TaRh (P4/mmm) / LDA / ΔHf: -0.5 eV per atom
TaWMo2N4 (P-3m1), at 3 GPa / PBEsol / D(E) averaged from about 0.2 eV below to about 0.2 eV above EF: 0.329 states/eV per atom
palladinite (PdO) / PBEsol / V/N: 12 Å3/atom; vs measured: volume = 12.23 Å³/atom (diffraction)
Ti3Mo2Si2C7 (R3m), -2.25% isotropic strain within the (0001) plane / PBEsol / V/N: 12 Å3/atom
ordered GaP0.75Sb0.25 (P-43m) / PBEsol+D3(BJ) / calculated minimum direct energy gap: 0.425 eV
Nb3TiC2N2 (Pmm2) / r²SCAN / ΔHf: -1.1 eV per atom
ordered Cd0.4Zn0.6S0.4Se0.6 (Imm2), +1% isotropic strain within the (001) plane / CHGNet 0.3.0+D3(BJ) (machine-learned potential) / E_strain: 0.604 meV/atom / mean in-plane stress (negative in compression): 0.386 GPa
NiAgAl2 (Fm-3m) / HSE12s / D(E) averaged from about 0.2 eV below to about 0.2 eV above EF: 0.178 states/eV per atom / mean carrier speed at the Fermi energy: 14.01 10⁵ m/s / isotropic shear modulus μ (Hill approximation): 43.82 GPa / VRH Young's modulus: 118.6 GPa / elastic stiffness c11: 161.4 GPa / elastic stiffness c12: 121.7 GPa
Sn2GeSeS2 (Cm) / PBEsol / ΔHf: -0.4 eV per atom
Ba2AgAu4Bi3 (P-4m2) / PBEsol (remark: without LO-TO splitting) / ω_max(Γ): 130 cm⁻¹
BaCdPH (P63mc), lattice fixed to that of BaCaPH / r²SCAN (remark: without LO-TO splitting) / ω_max(Γ): 1187 cm⁻¹
BeGeAs2 (I-42d) / LDA / V/N: 19 Å3/atom